[MS2] MgZrIrIn in F-43m: atomic volume = 17.7 Å³/atom
[MACE-MPA-0 (machine-learned potential)] RhCd2 in P4/mmm, #123: atomic volume = 21.9 Å³/atom
[r2SCAN] La2Ti4Pd3Rh in Amm2: atomic volume = 20.6 Å³/atom
[BEEF-vdW] NiPS in P3m1, #156: atomic volume = 15.8 Å³/atom; vs lab value: NiPS (P213): volume = 14.16 Å³/atom (diffraction)
[HSE06+D3(BJ)] TeO2 (tellurium dioxide) in P4_2/mbc, #135: atomic volume = 15.7 Å³/atom; vs lab value: TeO2 (P41212): volume = 14.66 Å³/atom (diffraction)
[GFN1-xTB (tight binding)] Al3BP3As in Pmm2, #25, -0.75% isotropic strain within the (001) plane: atomic volume = 18.7 Å³/atom
[r2SCAN+SOC] Ag4Zn2SnGeS8 in P1, #1: atomic volume = 22.3 Å³/atom
[PBEsol] Cu2HgSnS2Se2 in Fmm2, #42: atomic volume = 22.4 Å³/atom